Simulation summary

r²SCAN run on Y2Ni2Ga (Immm) finished: volume = 18 Å³ per atom
r²SCAN run on Zr4Ir2In5 (P2/m) finished: volume = 21 Å³ per atom
r²SCAN run on LiAlS2 (P1), no spin finished: volume = 20 Å³ per atom
r²SCAN run on Pr2Co2I (P6_3/mmc) finished: volume = 26 Å³ per atom
r²SCAN run on Fe2SbTe3 (Pm) finished: volume = 21 Å³ per atom
r²SCAN run on Nd4CdS5F4 (P4/nmm) finished: volume = 18 Å³ per atom
r²SCAN run on LaPdGa3 (I4mm) finished: volume = 20 Å³ per atom
LDA run on ReAlSi (Cmcm) finished: volume = 13 Å³ per atom
r²SCAN run on Lu2TeO6 (P321) finished: volume = 13 Å³ per atom
PBE run on Pd2Cu5 (P6/mmm) finished: volume = 13 Å³ per atom
r²SCAN run on CdP2O6 (C2/c) finished: volume = 14 Å³ per atom [lab value: volume 13.41 Å³/atom (296 K, diffraction)]
r²SCAN run on TiW2Cu (P4/nmm) finished: volume = 15 Å³ per atom
r²SCAN run on NaTaO2 (P63/mmc) finished: volume = 11 Å³ per atom
r2SCAN+rVV10 run on BaLa2Rh3Si3 (Pmmn) finished: volume = 22 Å³ per atom
r²SCAN run on CeTaC2 (Fd-3m) finished: volume = 14 Å³ per atom
r²SCAN run on Li2AuGa3 (P3m1) finished: volume = 17 Å³ per atom